1. Mn3IrSi in P213, (001) surface, 12.5 Å film: PET-OMat-S (machine-learned potential) surface energy 2.04 J/m²
2. In3Al2P4As in Imm2: PBEsol energy of formation -0.33 eV per atom
3. 3R beta-CuCNS: CAM-B3LYP theoretical widest gap near the Fermi level 6.318 eV, theoretical gap between filled and empty levels 6.318 eV [lab value: band gap = 3.6 eV (beta, hexagonal (rhombohedral), powder, UV-visible absorption)]
4. Sc6Sb2P in P-62m, No. 189, In incorporated on the Sb sublattice, dopant: In, 25%: LDA density of states within about 0.4 eV of the Fermi level 1.242 states/eV per atom
5. ErTl in Pm-3m, (110) surface, 10.6 Å film: PBEsol spin polarisation near the Fermi level -86.89 %, largest spin moment on one atom 2.425 μB
6. IrBaSbO6 in P312, No. 149, (11-20)-oriented surface, 8.0 Å thin film: r2SCAN electron affinity 5.38 eV
7. Ga7Cu2Y3 in C2/m, No. 12, Al incorporated on the Ga sublattice (7-fold site), 1/21 substitution: r2SCAN substitution energy -0.07 eV
8. CoFe7B4 in Amm2, No. 38, Cr incorporated on the Fe sublattice (site 2 of 5), 1/21 substitution: r2SCAN substitution energy 0.55 eV
9. NaRbSe in P4/nmm, No. 129: PET-OMAD-S (machine-learned potential) lowest optical phonon at the zone centre (negative if imaginary) 59.98 cm⁻¹
10. InAgLaSr in F-43m, No. 216, (110)-oriented surface, 5.5 Å thin film: HSEsol+SOC density of states within about 0.2 eV of the Fermi level 0.796 states/eV per atom
11. IrMnCl6 in C2, No. 5: LDA largest spin moment on one atom 3.700 μB
12. ordered Ta0.125Nb0.875 in I4/mmm, No. 139, (100)-oriented surface, 9.2 Å thin film: MACE-MPA-0 (machine-learned potential) surface energy 2.05 J/m²
13. MoVTi2C4 in R3m, No. 160: MACE-MPA-0 (machine-learned potential) (remark: without LO-TO splitting) top optical phonon 706 cm⁻¹
14. Sn3GeSi9C in Cm, No. 8: PET-OMat-S (machine-learned potential) shear modulus (Hill average) 40.78 GPa, Young's modulus (Hill average) 102.7 GPa, highest zone-centre vibration of the computed cell 677.0 cm⁻¹, energy of mixing from Ge4Si9C and Sn4Si9C in the Cm structure 7.610 meV/atom, Poisson's ratio (Hill average) 0.259, longitudinal speed of sound in a polycrystal 5.721 km/s
15. CsCl-type PdSc: HSE06 density of states within about 0.4 eV of the Fermi level 0.502 states/eV per atom
16. RuCoCu, (10-10) film, about 9 Å thick, with Pd for the outermost Cu: HISS net moment 1.17 μB per atom